Calculated properties

IrSn2Sb (Cmce) by DFT (r2SCAN) → theoretical E_g 0.0 eV
Ag7PdF4 (P-3m1) by DFT (r2SCAN) → theoretical E_g 0.0 eV
AlSbO4 (P-42_1m) by r2SCAN+rVV10 → theoretical E_g 2.6 eV
Se33S4 (C2) by hybrid DFT (HSE06) → theoretical E_g 1.7 eV
KTl3Cr2V2Cl10F2 (P1) by hybrid DFT (HSE06) → theoretical E_g 3.4 eV
MnGe2O6 (P4_2/mnm) by hybrid DFT (HSE06) → theoretical E_g 3.0 eV
Li3CaMgPN4 (P2_1/m) by HSEsol → theoretical E_g 3.4 eV
Ir3PtP2 (I4_1md) by DFT (r2SCAN) → theoretical E_g 0.0 eV
CaMgAl2Si2N6 (P1) by TASK → theoretical E_g 5.5 eV
LiMnN (P4/mmm) by DFT (r2SCAN) → theoretical E_g 0.0 eV
BiAsO4 (C2/c) by r2SCAN+rVV10 → theoretical E_g 2.9 eV
LiMg2InTe4 (I-42m), start: r²SCAN by GW (G₀W₀@r2SCAN) → theoretical E_g 3.3 eV
NaLa23V7O44(PO4) (P1) by hybrid DFT (HSE06) → theoretical E_g 2.5 eV
CeB2C2 (P4/mbm) by DFT (r2SCAN) → theoretical E_g 0.0 eV
CsGaH2 (Cmcm) by hybrid DFT (HSE06) → theoretical E_g 1.5 eV
K16Cd8OTe15 (Pmc2_1) by r2SCAN+rVV10 → theoretical E_g 2.2 eV
NaBiS2 (Fd-3m) by DD-RSH-CAM with spin-orbit coupling → theoretical E_g 1.9 eV [lab value: NaBiS2 (alloy, Fm-3m): band gap = 1.4 eV (nanostructure, optical absorption)]
Ga5Al3GeO14 (Cm) by DD-r2SCANH with spin-orbit coupling → theoretical E_g 6.4 eV
Fe2RuHg (P42/mcm) by DFT (r2SCAN) → theoretical E_g 0.0 eV
FeCoSi2 (Fm-3m) by hybrid DFT (HSE06) → theoretical E_g 0.0 eV
ZnSBr2 (P2) by hybrid DFT (HSE06) → theoretical E_g 3.8 eV
K3SrCaY3Mn4O16 (P-1) by DFT (r2SCAN) → theoretical E_g 0.5 eV
Mg10Hg2B18O39 (Cm) by hybrid DFT (HSE06) → theoretical E_g 5.0 eV
AlMo(PO4)3 (P2_1/c) by hybrid DFT (HSE06) → theoretical E_g 2.8 eV